1. orthorhombic Ba2 Cu1 O3 (#71): r2SCAN average volume per atom 17 A^3/atom
2. trigonal C3 Cr1 Ti1 W1 (#156), constrained to the TiWTaC3 lattice: r²SCAN+rVV10 net magnetic moment μ 0.4 μB per atom
3. Au2Al2Se3Te (C2): HSE06 calculated minimum direct energy gap 1.917 eV
4. MgSeO4 (Pmn21): PET-OMAD-S (machine-learned potential) lowest zone-center optical phonon frequency (negative if imaginary) 116.4 cm⁻¹, average lattice thermal conductivity at 300 K 3.987 W/mK, direction-averaged lattice contribution to the thermal conductivity at 300 K with every element isotopically pure 4.021 W/mK
5. cubic Al1 Hf1 Ir1 Mg1 (#216): PBEsol+D3(BJ)-ATM lowest zone-center optical phonon frequency (negative if imaginary) 148.8 cm⁻¹, mean high-frequency relative permittivity 17.83, orientationally averaged refractive index in the long-wavelength limit 4.223, signed birefringence (n_ε − n_ω) 0.000
6. 4H-ZnS (#186): mBEEF calculated E_g 3.1 eV [experiment: band gap 3.85 eV (4H)]
7. monoclinic Ga2 Ge2 S1 Te1 (#10): LDA (remark: doubtful: the gap is so narrow that the bands may be inverted) electron effective mass m* 0.07 m_0
8. AlB3N4 (P-4m2), +3.6% biaxial strain in the (001) plane: GFN1-xTB (tight binding) calculated minimum direct energy gap 2.478 eV
9. CsAgF2 (R-3m), on the lattice of RbAgF2: r2SCAN mean nearest-neighbor separation 2.187 angstrom, average distance from the Cs site to its 6 nearest neighbors 2.781 angstrom
10. orthorhombic K1 Li2 P1 (#59): PBEsol (remark: doubtful) static dielectric constant 11
11. triclinic Al1 B2 Ga1 In2 Sb6 (#1): PET-OMat-S (machine-learned potential) ΔH_f 0.2 eV atom⁻¹
12. rhombohedral La1 O1 P1 Zn1 (#166), constrained to the YZnPO lattice: r2SCAN calculated minimum direct energy gap 1.748 eV [experiment: unstrained La1 O1 P1 Zn1 (P4/nmm): band gap 1.5 eV (approximate)]
13. alpha-Bi2O3 (P21/c), +0.8% biaxial strain in the (001) plane: PBEsol average volume per atom 16 A^3/atom [experiment: unstrained Bi2O3 (P21/c): volume 16.51 Å³/atom (diffraction)]
14. Ga2BN2P (Imm2), +2% uniaxial strain along [001], other dimensions held: HSE06 calculated E_g 2.1 eV
15. orthorhombic Mo1 Rh1 Ta6 (#65): HISS average volume per atom 17 A^3/atom
16. trigonal Ba1 Sn2 Sr1 Zn2 (#164): HSE06 average DOS within approximately ±0.2 eV of the Fermi level 0.149 states/eV per atom, shear modulus (VRH average) 31.11 GPa, E_VRH 73.75 GPa, second-order elastic constant C11 101.4 GPa, second-order elastic constant C12 19.05 GPa, second-order elastic constant C13 20.12 GPa
17. monoclinic Ge1 Si3 Y4 (#8): r2SCAN average distance between Si and its 2 nearest neighbours 2.529 angstrom, average distance between Ge and its 2 nearest neighbours 2.583 angstrom
18. monoclinic Ca1 Ge1 O5 Si1 (#15): rigid-ion Morse (force field) shear modulus (VRH average) 73.97 GPa, E_VRH 191.6 GPa, maximum zone-centre vibrational frequency of the computational cell 944.2 cm⁻¹, mixing enthalpy with respect to C2/c CaGe2O5 and C2/c CaSi2O5 -78.34 meV/atom, VRH Poisson's ratio 0.295, longitudinal sound velocity v_l (polycrystalline) 7.858 km s⁻¹
19. tetragonal Cr1 Rh1 (#123): PBEsol (remark: without LO-TO splitting) highest Γ-point phonon frequency 199 cm⁻¹
20. triclinic Al2 O11 Si1 Sn3 (#1): rVV10 theoretical density 4.071 g/cm³, mean nearest-neighbor separation 1.812 angstrom, unit-cell edge length a 5.455 angstrom, b-axis lattice constant 5.581 angstrom, length of lattice vector c 9.392 angstrom, average distance between Si and its 4 nearest neighbours 1.652 angstrom
21. CoPSe (Pmn21): PBEsol bulk modulus B 157 GPa
22. hexagonal B4 Ta1 V1 (#191), m/n superlattice, m = 1, n = 1: PBEsol calculated E_g 0.0 eV
23. hexagonal In1 La1 O3 (#194), uniaxially strained by -3% along [11-20]: PBEsol static dielectric constant 24 [experiment: unstrained In1 La1 O3 (orthorhombic perovskite, Pnma): static permittivity 23.7 (single crystal)]
24. rhombohedral Pb1 Se2 Te3 Zn4 (#160): PET-MAD-S 1.6+D3(BJ) (machine-learned potential) ΔH_f -0.6 eV atom⁻¹
25. hexagonal Al1 Cu2 Hf1 (#194): PBEsol room-temperature resistivity 22 μΩ·cm
26. monoclinic Bi1 Na2 Te4 Y1 (#10): PBEsol (remark: doubtful) electron effective mass m* 0.19 m_0
27. orthorhombic Mg5 S3 Te2 (#44): PBEsol ΔH_f -1.2 eV atom⁻¹
28. orthorhombic Au2 Cu1 Ni1 Sn2 (#71), uniaxially strained by +0.75% along [001]: r2SCAN average DOS within approximately ±0.2 eV of the Fermi level 0.408 states/eV per atom, E(ε) − E(0) 0.349 meV/atom, axial stress under uniaxial loading (tensile positive) 0.884 GPa
29. rhombohedral Bi1 I6 In1 Rb2 (#146), at 3 GPa: PBEsol lowest zone-center optical phonon frequency (negative if imaginary) 16.96 cm⁻¹
30. MgCd2S3 (P3m1), +3.6% biaxial strain in the (0001) plane, other dimensions held: WC hole conductivity effective mass (directional harmonic mean) 0.457 m_0
31. tetragonal Ag1 B2 Cu1 S4 (#82), biaxial ε_∥ = +2.4%, (100) plane: PBEsol+U E(ε) − E(0) 7.338 meV/atom, average in-plane stress (σ_xx + σ_yy)/2 (tensile > 0) 3.337 GPa
32. rhombohedral Ga1 In3 Se4 (#160), uniaxially strained by -1.6% along [11-20]: MACE-MPA-0+D3(BJ) (machine-learned potential) lowest zone-center optical phonon frequency (negative if imaginary) 17.55 cm⁻¹